CoGeNb (Pnma), (001) face, thickness t = 3.5 Å
functional: r²SCAN
density of states within about 0.2 eV of the Fermi energy: 1.149 states/eV per atom

ordered MoSe1.5Te0.5 (P-1)
functional: OFR2
density of states within about 0.4 eV of the Fermi energy: 0.303 states/eV per atom

In7Te10 (R32), Cd substituting for In (site 3 of 3), 1 in 14
functional: PBEsol
a: 14.86 Å
c: 18.77 Å
average bond length at the dopant site (4 nearest neighbors): 2.816 Å
relative variation of the volume per atom: -0.554 %

delafossite copper aluminum oxide (R-3m)
functional: r²SCAN
a: 2.845 Å
c: 16.94 Å
experiment: a = 2.854, c = 16.926 Å (delafossite, single crystal, hexagonal setting, single-crystal X-ray diffraction)

ordered Ga0.25Al0.75As0.25Sb0.75 (P3m1), neutral Sb-on-As antisite defect, 32-atom supercell, elemental reference states
functional: r2SCAN+D3(BJ)-ATM
ΔEf: 0.29 eV

Al2Ga2In3P7 (R3m), neutral missing Ga atom (site 1 of 2), cell size N_atoms = 42
functional: r²SCAN
remark: doubtful: the moment doesn't fit the electron count, so bands are partly filled on this k-mesh
calculated largest Eg near the Fermi energy: 0.286 eV
calculated ε(lowest unoccupied) − ε(highest occupied): 0.000 eV

Ni3Pt (Cmmm), Ga dopant on a Pt site, 1 of 8 replaced
functional: r²SCAN
a: 5.122 Å
unit-cell edge length b: 10.27 Å
c: 3.594 Å
average bond length at the dopant site (12 nearest neighbors): 2.552 Å
relative variation of the volume per atom: -0.597 %

AuBaBiSe3 (P21/m), (010) face, thickness t = 8.5 Å
functional: PBEsol
remark: doubtful: the cells may differ in a second way, such as a distortion that only some of them made, so their differences needn't come from the stated change
VBM depth below vacuum: 5.61 eV

AgIn2Sc3 (P-3m1), (10-10) face, thickness t = 8.5 Å
functional: LDA
remark: doubtful: it includes the strain energy of another functional's geometry
surface energy σ: 1.44 J m⁻²

PtS6V2, Sn dopant on a vanadium site in a sheet, 1 of 6 replaced
functional: r²SCAN
remark: doubtful
work function: 6.00 eV

TaFeAs (Pnma), Mo substituting for Ta, 1 in 8
functional: HSE06
substitution energy E_sub: 1.05 eV

Mg2MnCoNi4N2 (I4/mmm)
functional: PBEsol+SOC
remark: not the ground state
total magnetic moment per atom: 0.42 μB/atom

MoNbS8W2 (Pmm2), neutral missing W atom (site 1 of 2), cell size N_atoms = 24
functional: r2SCAN+D3(BJ)
density of states within about 0.4 eV of the Fermi energy: 0.522 states/eV per atom

BaGa2Mg5 (Immm), neutral missing Ba atom, cell size N_atoms = 32
functional: SCAN
density of states within about 0.4 eV of the Fermi energy: 0.420 states/eV per atom

CaFeO5Sb (C2/c), Ni dopant on a Fe site, 1 of 4 replaced
functional: PBEsol
substitution energy E_sub: 1.93 eV

ordered InP0.25As0.75 (Pmn21), (110) face, thickness t = 8.3 Å
functional: HSE06
calculated direct band gap: 1.331 eV

WSi2O6 (C2/c)
functional: LDA
remark: doubtful: it includes the strain energy of another functional's geometry
formation energy from the elements: -2.79 eV/atom

La3O6Sc (Amm2), Cl dopant on an O site (next to 2 Sc), 1 of 18 replaced
functional: PBEsol
total spin magnetic moment of the cell: 1 μB
largest local magnetic moment (spin contribution): 0.089 μB

ordered Sn0.25Si0.75 (P1), neutral missing Sn atom (site 1 of 2), in the tin-rich limit, using a cell of 32 atoms
functional: r²SCAN
ΔEf: 3.41 eV

rutile GeO2 (P42/mnm), Co substituting for Ge, 1 in 8
functional: PBEsol
remark: doubtful
calculated largest Eg near the Fermi energy: 0.218 eV
experiment: undoped GeO2 (rutile, P42/mnm): band gap = 4.6 eV

cubic barium zirconate
functional: PBEsol
longitudinal acoustic velocity (polycrystalline average): 6.848 km s⁻¹
transverse acoustic velocity vT in polycrystalline form: 3.956 km s⁻¹
Debye temperature from elastic wave velocities: 534.6 K
experiment: Debye temperature = 544 K (from elastic constants, ultrasonic pulse echo)

Se4WZn (Pnc2)
functional: r²SCAN
a: 6.522 Å
unit-cell edge length b: 5.484 Å
c: 7.285 Å
mass per unit volume: 7.204 g/cm³
average nearest-neighbour interatomic distance: 2.493 Å
Zn–neighbour distance averaged over the 6 closest atoms: 2.611 Å

ordered AlSb0.25P0.75 (P-43m)
functional: r²SCAN
volume per atom: 22.5 Å3/atom

ordered Ga0.5Al2.5N2P (P3m1), Ge dopant on a P site (next to 4 Al), 1 of 8 replaced
functional: r2SCAN+D3(BJ)-ATM
remark: doubtful
substitution energy E_sub: 2.02 eV

6H-zinc sulfide, Pd dopant on a Zn site (site 3 of 3), 1 of 18 replaced
functional: LDA+U
remark: doubtful: the moment doesn't fit the electron count, so bands are partly filled on this k-mesh
total spin magnetic moment of the cell: 1.681 μB
largest local magnetic moment (spin contribution): 0.702 μB

ordered In0.5Al0.5As0.5Sb0.5 (R3m), Ga dopant on an Al site, 1 of 7 replaced
functional: PBEsol
substitution energy E_sub: 0.07 eV

Ag2Pd2Sr7 (Imm2), neutral missing Sr atom (next to 3 Ag and 2 Pd), cell size N_atoms = 33
functional: r²SCAN
remark: doubtful: a label or description may not fit the structure that was computed
density of states within about 0.4 eV of the Fermi energy: 0.549 states/eV per atom

LaAu (Pnma), (001) surface, 5.9 Å film
functional: PBEsol
work function: 2.74 eV

NbRuTa2 (Fm-3m)
functional: r2SCAN+SOC
volume per atom: 16.6 Å3/atom

AgAuPdSn (P3m1), (11-20) surface, 7.7 Å film
functional: HSE03
density of states within about 0.2 eV of the Fermi energy: 0.316 states/eV per atom

FeSb5Zr10 (C2), Sc dopant on a Zr site (6-fold site), 1 of 20 replaced
functional: r²SCAN
remark: doubtful
total spin magnetic moment of the cell: 4.985 μB

ordered In0.4Ga0.6P0.2As0.8 (Imm2), (100) face, thickness t = 8.2 Å
functional: r²SCAN
VBM depth below vacuum: 5.21 eV